First-principles data

Formula; Space group; Theory; Bulk modulus [GPa]; experiment
BaSrLaCa3; I4/mmm, tetragonal; PET-OMat-S (machine-learned potential); 15; -
rock-salt rubidium hydride; -; DFT-PBEsol; 12; bulk modulus 10 GPa (powder, high-pressure X-ray diffraction)
Al2In3NAs4; Cm, monoclinic; DFT-PBEsol; 71; -
Cs2Li4AsSb; Pmm2, orthorhombic; PET-MAD-S 1.6 (machine-learned potential); 16; -
Mg4Rh3Ir; R-3m, rhombohedral; DFT-PBEsol; 135; -
B4AsP3; Cm, monoclinic; DFT-r2SCAN; 163; -
Al6P3As2Sb; P-4m2; PET-MAD-S 1.6 (machine-learned potential); 69; -
Zn2PAt; I-42d, tetragonal; DFT-PBEsol; 46; -